First-principles data

crystal; space group; case; observed; method; remark; highest-frequency Γ mode without LO–TO splitting [cm⁻¹]
NaCl-type YS; -; -1% uniaxial strain along [110]; -; PET-OMat-S (machine-learned potential); without LO-TO splitting; 283
NiCuAl2; P-6m2; -; -; GGA-PBEsol; without LO-TO splitting; 351
Cu3Au-type PtCu3; -; -; -; GGA-PBEsol; without LO-TO splitting; 242
B3 AlP; -; -1.6% biaxial strain in the (110) plane; unstrained AlP (zincblende, F-43m): zone-centre TO phonon 54.5 meV; GFN1-xTB (tight binding); without LO-TO splitting; 390
AgGaTe2; I-42d; -; -; PET-OMAD-S (machine-learned potential); without LO-TO splitting; 199
cubic ReO3; Pm-3m; at 10 GPa; -; GGA-PBEsol; without LO-TO splitting; 787
GaBP2; P3m1; -; -; PET-OMat-S (machine-learned potential); without LO-TO splitting; 685
Ni3PdIn2; P-6m2; -; -; GGA-PBEsol; without LO-TO splitting; 286
NaYO2; R-3m; -; -; PET-OMAD-S (machine-learned potential); without LO-TO splitting; 464
B1 TlCl; -; -; TlCl (Pm-3m): zone-centre TO phonon 64 cm⁻¹ (far-infrared spectroscopy); DFT-LDA; without LO-TO splitting; 92
hexagonal NbB2; -; +2% biaxial strain in the (11-20) plane; -; CHGNet 0.3.0 (machine-learned potential); without LO-TO splitting; 547
Heusler LiPd2Ge; Fm-3m; -3% uniaxial strain along [001]; -; PET-MAD-S 1.6 (machine-learned potential); without LO-TO splitting; 401
RuTe2; Pa-3; -; highest zone-centre phonon 247 cm⁻¹ (single crystal, 80 K, far-infrared reflectance peak); GGA-PBEsol; without LO-TO splitting; 235
PtCuAl; P3m1; -; -; r2SCAN meta-GGA; without LO-TO splitting; 352
w-BN; P63mc; +0.75% shear strain between [11-20] and [0001]; unstrained BN (hexagonal, AA' stacking, P63/mmc): highest zone-centre phonon 1366 cm⁻¹ (Raman spectroscopy); GGA-PBEsol; without LO-TO splitting; 1117
Sc2Si; P63/mmc; on the lattice of Sc2Al; -; GGA-PBEsol; without LO-TO splitting; 271